First-principles data

Formula; Symmetry; System; Functional; Result; measured
reidite-type HfSiO4; -; -; r2SCAN; "modulus of elasticity in shear 123 GPa; Young modulus 318 GPa"; HfSiO4 (I41/amd): Young's modulus 297 GPa (powder, nanoindentation)
CaMn2Ni3; P6/mmm; -; r2SCAN; atomic volume 15 Å3/atom; -
Na2TcI6; P-31m; -; r2SCAN+rVV10; formation energy from the elements -0.7 eV/atom; -
MgZnGeSe4; I-4; start: r²SCAN; GW (G0W0@r2SCAN); calculated bandgap 3.4 eV; -